Computed values

We ran DFT (PBEsol) on hexagonal As1 C2 Cl1 Mn4 (P-6m2) and found that its net moment is 1.05 μB/atom.
When Fe7Mo (Im-3m) (on the lattice of Fe7Co) is calculated with DFT-LDA, the net moment is 1.62 μB/atom.
When tetragonal Ba1 Eu1 O6 Ti2 (I-42m) is calculated with HSE06 hybrid DFT, the net moment is 0.70 μB/atom.
We ran revPBE+U on Y2Ru3Fe3Si4 (P2/m) and found that its net moment is 0.35 μB/atom.
When monoclinic Co1 Ru1 (Pm) (-0.75% isotropic strain within the (001) plane) is calculated with DFT (PBEsol), the net moment is 0.41 μB/atom.
We ran DFT (PBE) on PdCrO2 (C2/m) and found that its net moment is 0.00 μB/atom.
We ran DFT-LDA on AuVO2 (R-3m) (+2.25% uniaxial strain along [0001]) and found that its net moment is 0.24 μB/atom.
In the lab, unstrained Fe0.25Ni0.75 (Pm-3m) shows a saturation moment per atom of 1.22 μB (single crystal, 300 K, atomically ordered, volume magnetization). When L12 Ni3Fe (Pm-3m) (+1% biaxial strain in the (001) plane) is calculated with DFT-LDA, the net moment is 1.15 μB/atom.
We ran DFT (PBE) on orthorhombic Br4 Co1 Cr1 (Cmmm) and found that its net moment is 0.17 μB/atom.
When monoclinic Co5 Fe1 (Cm) ([001], [010] shear strain component = +3.6%) is calculated with DFT (PBEsol), the net moment is 1.70 μB/atom.
We ran PBE+U on Y3Cr5GeO14 (P3) and found that its net moment is 0.65 μB/atom.
We ran PBE+U on orthorhombic Al6 Gd1 Mg4 Zn2 (Immm) and found that its net moment is 0.00 μB/atom.
We ran r2SCAN meta-GGA on Eu2ZnSe3 (I4/mmm) and found that its net moment is 2.26 μB/atom.
As measured, unstrained Fe (Im-3m) has a saturation moment per atom of 2.22 μB (ground state). When α-Fe (ε = +2.25% along [110], all other strain components zero) is calculated with SCAN, the net moment is 2.56 μB/atom.
We ran r2SCAN meta-GGA on rhombohedral Co2 Ni2 Pd1 (R-3m) (at 10 GPa) and found that its net moment is 1.09 μB/atom.
When orthorhombic Hf1 O8 V2 Zr1 (C222) (keeping the HfZrSi2O8 lattice) is calculated with DFT (PBEsol), the net moment is 0.16 μB/atom.
When orthorhombic B2 Co1 Nd1 (Pmn2_1) is calculated with DFT (PBE), the net moment is 0.88 μB/atom.
We ran DFT (PBE) on Sc6Co7Tl16 (I4/mmm) and found that its net moment is 0.03 μB/atom.
When orthorhombic Co1 Cu2 Ni1 (Pmm2) (+0.5% axial strain in the [001] direction) is calculated with DFT-LDA, the net moment is 0.50 μB/atom.
We ran DFT (PBEsol) on trigonal La1 O6 Ti2 Y1 (P3m1) (keeping the LaYSc2O6 lattice) and found that its net moment is 0.20 μB/atom.
We ran DFT (PBEsol) on orthorhombic Al2 Mn1 Te4 (Fmm2) (-0.8% isotropic strain within the (001) plane) and found that its net moment is 0.00 μB/atom.
In experiments on unstrained Ni0.5Mn0.5Al (alloy, Pm-3m), the saturation moment per atom is 0.385 μB (4 K, vibrating sample magnetometry). We ran DFT-LDA on Al2MnNi (P4/mmm) (-4.5% biaxial strain in the (100) plane) and found that its net moment is 0.50 μB/atom.
When cubic Co3 O4 (Fd-3m) (at 4.5 GPa) is calculated with HSE06 hybrid DFT, the net moment is 0.00 μB/atom.
We ran DFT-LDA on rhombohedral Co2 O1 S1 (R-3m) (↑↓↑↓ spin stacking of (0001) planes) and found that its net moment is 0.00 μB/atom.
In experiments on Cr1 S2 Tl1 (phase not stated), the saturation moment per atom is 0.497 μB (powder, 3 K). We ran revPBE on rhombohedral Cr1 S2 Tl1 (R3m) and found that its net moment is 0.71 μB/atom.
When PrMnCo (Ima2) (+2.4% biaxial strain in the (001) plane, other dimensions held) is calculated with DFT (PBE) (remark: doubtful: the run may have ended in a false, metastable or unconverged electronic or spin state), the net moment is 0.25 μB/atom.
When CuGaCr4S8 (F-43m) (+2% uniaxial strain along [111], other dimensions held) is calculated with DFT (PBE), the net moment is 0.85 μB/atom.
When an isolated sheet of S2 Te2 V1 W1 is calculated with DFT (PBE), the net moment is 0.06 μB/atom.
When Fe3RhN (Pm-3m) is measured, the net moment is 1.66 μB/atom (from the saturation magnetisation). When antiperovskite Fe3RhN is calculated with HSEsol, the net moment is 2.00 μB/atom.
When rhombohedral Co3 Fe1 (R-3m) is calculated with optB86b-vdW, the net moment is 1.77 μB/atom.
We ran DFT (PBEsol) on trigonal Cu2 O4 Sn1 Zn1 (P-3m1) (-2.4% isotropic strain within the (0001) plane) (remark: doubtful) and found that its net moment is 0.07 μB/atom.
We ran optB88-vdW on orthorhombic Hf2 O8 Ti1 W1 (Cmm2) and found that its net moment is 0.17 μB/atom.